How well do first-principles methods describe TlHgAsS3 (Cmce)?

Volume. Calculations give 25.07 Å³/atom with r2SCAN+rVV10. Measurements give 25.02 Å³/atom (diffraction).